When FrNa5P2 (Immm) is calculated with r2SCAN+rVV10 shifted to the HSE06 gap, the computed energy difference ΔE (absorption onset minus band gap) is 0.11 eV, the photon energy hν at the 10 per micron onset of direct absorption is 1.85 eV, the α_direct at λ = 589 nm is 15 per μm and the ideal solar conversion efficiency of a 0.5 micron thick PV cell without phonon-assisted absorption is 13.6 %. When Au₂V₃ (I4/mmm) is calculated with r2SCAN, the unscreened Drude plasma frequency ħω_p is 3.81 eV, the lowest plasmon energy is 12.77 eV, the solar absorptance α_s (opaque) is 39 %, the visible light transmittance of a 10 nm film is 14 % and the average imaginary part of the interband relative permittivity (800–2500 nm) is 42. When Ba₂IrO₆Rb₂ (C2/m) is calculated with r2SCAN, the Curie–Weiss temperature is -57 K. When BaGaSr₂ (Cmcm) is calculated with r2SCAN, the magnitude of C_Q(Sr) is 23.4 MHz, the max. NQR freq. (Sr) is 3.80 MHz, the principal EFG component V_zz at the Ga site is -3.56 ×10²¹ V/m², the quadrupole asymmetry parameter for gallium is 0.98, the magnitude of C_Q(Ga) is 14.7 MHz and the max. NQR freq. (Ga) is 8.46 MHz. We ran r2SCAN + SOC on Sb(CH3)(N3)2 (P-1) and found that its spin-orbit-induced spin splitting in the valence band is 0.00 meV, its valence-band spin-splitting coefficient α is 0.00 eV Å, its conduction-band spin splitting is 0.00 meV and its k-linear conduction-band spin-splitting coefficient is 0.00 eV Å. We ran r2SCAN on Am₂CaO₉Ra₃ (P3̄m1) and found that its magnetic moment is 0.00 μ_B/atom. When PdSe₂Ti₆ (P6̄2m) is calculated with r2SCAN, the ⟨V_Bader⟩(Ti) is 12.5 Å^3, the ⟨V_Bader⟩(Pd) is 24.4 Å^3 and the ⟨V_Bader⟩(Se) is 23.2 Å^3. When PdGa2I4Br2Cl2 (C2/m) is calculated with r2SCAN+rVV10, the NN Ga–Cl separation is 2.15 Å, the NN Ga–Br separation is 2.31 Å, the NN Ga–I separation is 2.61 Å and the NN Pd–I separation is 2.63 Å. We ran r2SCAN+U on CsF₆PuRb₂ (P2₁/c) and found that its μ_0M is 0.25 T. We ran r2SCAN on LaB6 (Pm-3m) and found that its interband contribution to ε_2 at 3 eV is 5.3 and its interband contribution to ε_2 at 5 eV is 9.7. When Ba₆NiPt (P3̄1c) is calculated with r2SCAN, the formation energy is -0.25 eV per atom. We ran r2SCAN + SOC on ordered ZrSe₁.₅S₁.₅ (Pm) and found that its spin-orbit-induced spin splitting in the valence band is 0.00 meV and its conduction-band spin splitting is 0.00 meV. We ran r2SCAN + SOC on hafnium diphosphate (P1̄) and found that its r2SCAN band gap with spin-orbit coupling is 5.99 eV. We ran r2SCAN on Bi2MoO6 (P42/mnm) and found that its volume is 14.5 Å³ per atom. In the lab, Bi2MoO6 (Pca21) shows a volume of 13.59 Å³/atom (diffraction). We ran r2SCAN on Mo₃NbV₂ (P4/mmm) and found that its interband contribution to ε_2 at 0.5 eV is 74, its interband contribution to ε_2 at 0.75 eV is 42, its interband contribution to ε_2 at 1 eV is 33, its interband contribution to ε_2 at 1.25 eV is 32, its interband contribution to ε_2 at 1.5 eV is 31 and its interband contribution to ε_2 at 2 eV is 27. When BiPt₂Sc₂ (P4/mbm) is calculated with r2SCAN, the plasma frequency is 5.01 eV, the rms band velocity at the Fermi level is 6.43 ×10⁵ m/s, the figure of merit ρ_0λ is 13.8 ×10⁻¹⁶ Ω m², the plasma frequency along the direction where it is lowest is 3.40 eV, the highest plasma frequency ω_p in any direction is 7.21 eV and the ρλ along the most favorable axis is 7.27 ×10⁻¹⁶ Ω m². When C₃Mn₇ (Pnma) is calculated with r2SCAN, the plasma frequency is 1.48 eV, the rms band velocity at the Fermi level is 1.29 ×10⁵ m/s, the figure of merit ρ_0λ is 30.8 ×10⁻¹⁶ Ω m², the plasma frequency along the direction where it is lowest is 1.13 eV, the highest plasma frequency ω_p in any direction is 1.85 eV and the ρλ along the most favorable axis is 21.8 ×10⁻¹⁶ Ω m². We ran r2SCAN+U on strontium nickel molybdate (P2₁/c) and found that its pressure coefficient of the band gap dE_g/dP is -14.5 meV/GPa, its computed change in band gap per unit volumetric strain is 2.21 eV, its computed rate of change of the minimum vertical gap with the natural logarithm of volume is 2.21 eV, its d ln M/d ln V is -0.01 and its inverse volume compressibility is 153 GPa. When AsCuOSe (P2₁) is calculated with HSE06, the computed band gap E_g is 1.67 eV. When ordered InI₀.₇₅Cl₀.₂₅ (Cmmm) is calculated with r2SCAN+rVV10, the E(VB) − E(VB−1) is 0.16 eV. When Co₂CrZn (P4/mmm) is calculated with r2SCAN, the interband contribution to ε_2 at 3 eV is 19 and the interband contribution to ε_2 at 5 eV is 7.9. We ran r2SCAN on Sc4P2SeS (I-4m2) and found that its spectral reflectance R(λ) at 450 nm is 29 %, its spectral reflectance R(λ) at 550 nm is 26 %, its spectral reflectance R(λ) at 633 nm is 21 % and its spectral reflectance R(λ) at 650 nm is 21 %. We ran r2SCAN+rVV10 on C₈H₁₈Cu₃N₁₂O₆S₂ (P1̄) and found that its electron density-of-states effective mass is 10 m0, its effective density of states in the conduction band at 300 K is 8.3e+20 cm^-3, its splitting between the lowest CB and the next like-spin CB is 0.12 eV, its exchange splitting between the conduction band minima of the two spin channels is 2.61 eV, its hole effective mass is 8.0 m0 and its effective hole mass for density of states calculations is 3.8 m0. When Ac2NpPuN6 (P21/c) is calculated with r2SCAN, the n(N 2p) per atom summed over filled states is 3.7 and the VBM-referenced center of mass of the occupied N 2p partial DOS is -2.47 eV.